Simulation summary

- ordered Hf₀.₂₅Zr₀.₂₅Ti₀.₅O₂ [I-4m2]: GGA-PBE conduction-band effective mass 1.25 m₀
- Pb3HfTi2O9 [P-3m1]: SevenNet-l3i5 (machine-learned potential) average volume per atom 13.3 Å³ per atom
- CuAlO2 [P4mm]: LAK density of electronic states g(E) within roughly 0.2 eV on either side of the Fermi level 0.195 states/eV per atom, avg. Fermi velocity vF 1.648 10⁵ m/s
- zincblende BeO: GGA-PBE average volume per atom 7.0 Å³ per atom [lab value: BeO (P63mc): volume 6.90 Å³/atom (diffraction)]
- Au-Cu compound Au₇Cu₃ [C2]: r²SCAN calculated bandgap energy 0.00 eV
- ordered Sn₀.₅Ge₀.₅Sb₂Te₄, 2D sheet: GGA-PBEsol IP 4.66 eV
- magnesium vanadium oxide (MgV₂O₄) [Imma], +4.5% shear strain between [100] and [001]: GGA-PBE density of electronic states g(E) within roughly 0.4 eV on either side of the Fermi level 0.427 states/eV per atom, DOS spin polarization near EF 92.39 %, maximum site-projected spin moment 2.039 μ_B, elastic strain energy 5.608 meV/atom, shear stress τ 3.727 GPa [lab value: unstrained MgV2O4 (tetragonally distorted spinel, I-4m2): ordered moment 0.47 μB (for V, neutron diffraction)]
- AlBN₂ [P-4m2]: r2SCAN+D3(BJ) average volume per atom 8.0 Å³ per atom
- MgZnSc4O8 [F-43m], +2.4% uniaxial strain along [001]: rev-vdW-DF2 harmonic mean of the directional hole effective masses 1.143 m₀
- yttrium nitride (YN) [P6₃/mmc], started as wurtzite: r²SCAN calculated bandgap energy 1.12 eV [lab value: YN (Fm-3m): band gap 1.5 eV]
- lead hafnium niobium oxide (Pb₂HfNbO₆) [P4/mmm], +1.2% biaxial strain in the (110) plane: PET-OMAD-S (machine-learned potential) elastic strain energy 4.178 meV/atom, mean in-plane stress σ∥ (positive = tensile) 4.037 GPa
- aluminum nitride (AlN) [F-43m], -2% uniaxial strain along [001]: r²SCAN softest optical mode frequency at q = 0 (negative if unstable) 659.7 cm⁻¹, one-third of the trace of the high-frequency dielectric tensor 4.250, zero-frequency electronic refractive index (directional average) 2.062, linear birefringence (e-ray index minus o-ray index) 0.004 [lab value: unstrained AlN (wurtzite, P63mc): refractive index 2.25 (at 400 nm); unstrained AlN (zinc blende, F-43m): electronic permittivity 4.2]
- indium gallium aluminum phosphide (InGa₄AlP₆) [R3], +1% biaxial strain in the (0001) plane: GFN1-xTB (tight binding) elastic strain energy 2.190 meV/atom, mean in-plane stress σ∥ (positive = tensile) 1.505 GPa
- ordered Hf₀.₅Zr₀.₅O₂ [Pc], +1% uniaxial strain along [100]: GGA-PBE distance from zirconium to the furthest atom in its first coordination sphere 2.298 Å, avg. transverse strain εT -0.269 %
- zinc gallium oxide (Zn₄Ga₂O₇) [P6₃/mmc]: GGA-PBEsol unit-cell parameter a 3.200 Å, c-axis lattice parameter 32.94 Å, crystallographic density Dx 5.833 g/cm³, average nearest-neighbor distance 1.957 Å, shortest center-to-vertex distance in the Ga coordination polyhedron 1.847 Å, distance from gallium to the furthest atom in its first coordination sphere 2.076 Å
- VHf2NbO8 [Cmm2]: GGA-PBEsol net spin moment 0.17 μB/atom